* Ba12MoZnSn3P11 [P1]: r2SCAN+rVV10 mass density 4.76 g/cm³, signed distance to the hull of all other phases (positive above) 163 meV atom⁻¹, energy of cohesion 3.94 eV/atom
* RbNi12CuZn9Sb2 [P4/mmm]: r2SCAN shear elastic modulus 42 GPa, E-modulus 109 GPa
* Ba6RuPo2 (331) [Fm-3m]: r2SCAN+rVV10 vacuum work function 2.4 eV
* KLiO [Pnma]: HSE06 computed electronic band gap 4.1 eV
* TlCuMg17Cd5S24 [P1]: the Bethe-Salpeter equation (on r2SCAN's bands) Eb^BSE (lowest singlet exciton) 0.731 eV, ΔEST 113.2 meV
* fergusonite lanthanum niobate [C2/c]: r2SCAN+rVV10 shear elastic modulus 50 GPa, E-modulus 133 GPa
* Ti6AlGeN2 [Fm-3m]: r2SCAN (remark: the magnetic order is undecided) magnetic moment per atom 0.0 μ_B/atom
* Be2AlSbTe2 [Cmc21]: r2SCAN+rVV10 shear elastic modulus 37 GPa, E-modulus 92 GPa
* BiSb3Te6 [R3m]: r2SCAN+rVV10 mass density 6.66 g/cm³, signed distance to the hull of all other phases (positive above) -3 meV atom⁻¹, energy of cohesion 2.76 eV/atom
* Na2Mg2Zr6In2N3 [P-3m1]: r2SCAN atomic volume 20 Å³/atom
* TmHfN2 [P63/mmc], (10-10) surface: r2SCAN vacuum work function 3.3 eV
* CaNdAlO4 [Cmmm]: HSE06 with spin-orbit coupling where it matters, over all directions (remark: without spin-orbit coupling) electron effective mass m* 0.50 mₑ
* Fe2Pd [Fd-3m]: r2SCAN maximum local magnetic moment 2.91 μ_B, μ0M 1.77 T, abs(P(EF)) 53 %, energy of the lowest non-ferromagnetic order relative to the ferromagnetic state 184 meV per magnetic atom
* Na2ScHf2As3S2 [I4/mmm]: r2SCAN magnetic moment per atom 0.0 μ_B/atom
* Sr3BiAs3 [P213]: r2SCAN+rVV10 shear elastic modulus 23 GPa, E-modulus 57 GPa
* Zn(NH2)2 [I-42d]: HSE06 formation energy per atom -0.3 eV/atom; vs measured: Zn(NH2)2 (I41/acd): formation enthalpy -35 kcal/mol, or -0.217 eV/atom (powder)
* Co3Ni2CuTe2 [P3m1]: r2SCAN (remark: the magnetic order is undecided) maximum local magnetic moment 2.15 μ_B, μ0M 0.64 T, abs(P(EF)) 24 %, energy of the lowest non-ferromagnetic order relative to the ferromagnetic state 0.0 meV per magnetic atom
* Hg2CdZnTe4 [R3m]: r2SCAN+rVV10 shear elastic modulus 15 GPa, E-modulus 41 GPa
* sodium bismuthate [R-3c]: r2SCAN atomic volume 15 Å³/atom; vs measured: NaBiO3 (R-3): volume 14.31 Å³/atom (diffraction)
* RbCa2Mo2ReO12 [C2/c]: r2SCAN mass density 4.69 g/cm³, signed distance to the hull of all other phases (positive above) 29 meV atom⁻¹, energy of cohesion 5.70 eV/atom
* KLu2CuS4 [Cmcm]: r2SCAN formation energy per atom -1.9 eV/atom
* Ca2PdC6 [P-6m2]: r2SCAN atomic volume 14 Å³/atom
* ScHf2Ti6N9 [R-3m]: r2SCAN shear elastic modulus 186 GPa, E-modulus 457 GPa
* NiGeP [P21/c]: r2SCAN atomic volume 14 Å³/atom
* MgMo3Te4 [P-1]: HSE06 computed Eg (direct) 1.50 eV, computed fundamental gap including spin–orbit effects 1.30 eV
* KTi7C26S14 [P3]: r2SCAN+rVV10 mass density 2.44 g/cm³, signed distance to the hull of all other phases (positive above) 26 meV atom⁻¹, energy of cohesion 6.50 eV/atom, electronic density of states at the Fermi level N(EF) 0.16 per eV per atom
* Ta5WCrC5 [I4mm]: r2SCAN bulk elastic modulus 321 GPa
* Cu2SiSe2S [Cmc21]: r2SCAN+rVV10 formation energy per atom -0.4 eV/atom
* CsLiNi6Sb2O12 [C2/m]: r2SCAN+U bulk elastic modulus 76 GPa
* Ti2O3F2 [Cmmm]: r2SCAN+rVV10 bulk elastic modulus 180 GPa
* lanthana [P63mc]: r2SCAN formation energy per atom -3.6 eV/atom; vs measured: La2O3 (A-type, P-3m1): formation enthalpy -1794 kJ/mol
* MgZnSnIrSbO8 [P21]: HSE06 atomic volume 12 Å³/atom